Calculated properties

When O<sub>8</sub>Ti<sub>3</sub>Zr (No. 21) (+3% isotropic strain within the (010) plane) is calculated with HSE, the calculated E<sub>g</sub> is 3.42 eV.
We ran optB88-vdW on C<sub>4</sub>Nb<sub>3</sub>Ta<sub>3</sub>Ti<sub>2</sub> (No. 156) and found that its calculated E<sub>g</sub> is 0.00 eV.
When a freestanding sheet of Al<sub>2</sub>As<sub>3</sub>Bi<sub>2</sub>I<sub>3</sub> is calculated with HSE, the calculated E<sub>g</sub> is 1.42 eV.
We ran HSE06@PBE on ZnGeN2 (P21/c) (+2% uniaxial strain along [100], other dimensions held) and found that its calculated E<sub>g</sub> is 2.66 eV. Measurements on unstrained ZnGeN2 (Pna21) find a band gap of 3.4 eV (direct).
When In<sub>5</sub>SbSe<sub>2</sub>Te<sub>7</sub> (No. 156) is calculated with r²SCAN+D3(BJ), the calculated E<sub>g</sub> is 0.00 eV.
We ran HSE on Ga3Al3As5Sb (P3m1) (-1% biaxial strain in the (0001) plane) and found that its calculated E<sub>g</sub> is 0.73 eV.
When Co<sub>2</sub>Cu<sub>2</sub>Ni<sub>3</sub> (No. 160) (-3% isotropic strain within the (0001) plane) is calculated with PW91, the calculated E<sub>g</sub> is 0.00 eV.
We ran WC on indium(II) telluride (InTe) (No. 58) and found that its calculated E<sub>g</sub> is 0.00 eV. When InTe (I4/mcm) is measured, the band gap is 0.22 eV (polycrystal, optical absorption).
When As<sub>3</sub>GaIn<sub>3</sub>Sb (No. 25) (-1% isotropic strain within the (001) plane) is calculated with GGA-PBEsol, the calculated E<sub>g</sub> is 0.00 eV.
When GaIn<sub>5</sub>N<sub>6</sub> (No. 38) is calculated with GGA-PBEsol, the calculated E<sub>g</sub> is 0.00 eV.
We ran r²SCAN on O<sub>6</sub>PbSrTi<sub>2</sub> (No. 121) and found that its calculated E<sub>g</sub> is 2.22 eV. When Pb0.5Sr0.5TiO3 (alloy) is measured, the optical gap is 3.55 eV (film).
We ran HSEsol on AlAs<sub>5</sub>Ga<sub>3</sub>In (No. 5) (C2 ordering, 40% unlike pairs) and found that its calculated E<sub>g</sub> is 1.26 eV.